First-principles data

Eu2CN2Br2 (C2/m) by HSE -> calculated energy gap 3.07 eV
Ni(HSeO3)2·4H2O (C2/c) by HSE -> calculated energy gap 5.80 eV
Ba5Al4Bi5 (P4nc) by r2SCAN+rVV10 -> calculated energy gap 0.00 eV
LaOI (P4/nmm) by HSE -> calculated energy gap 4.59 eV; vs observed: optical gap = 4.82 eV (powder, diffuse reflectance edge)
CeLiKBr5 (C2/c) by HSE -> calculated energy gap 4.81 eV
Y3O3Se (R-3) by HSE -> calculated energy gap 1.06 eV
Cu4(PO4)3 (C2/c) by HSE -> calculated energy gap 0.00 eV
AcP5 (P21/m) by r²SCAN -> calculated energy gap 0.13 eV
NiHf4Ge4 (C2/m) by r²SCAN -> calculated energy gap 0.00 eV
LiZrO(PO4) (C2/c) by r²SCAN -> calculated energy gap 4.96 eV
Au2Ag2Cu3 (C2/m) by r²SCAN -> calculated energy gap 0.00 eV
CrI2·2H2O (C2/m) by HSE -> calculated energy gap 2.43 eV
AlPt2Mg (Fm-3m) by r²SCAN -> calculated energy gap 0.00 eV
In6Fe6Y (Immm) by r²SCAN -> calculated energy gap 0.00 eV
NbHfSr2O6 (P4/mmm) by HSE -> calculated energy gap 0.00 eV
PaBaRb2S4 (P2/m) by HSE -> calculated energy gap 1.98 eV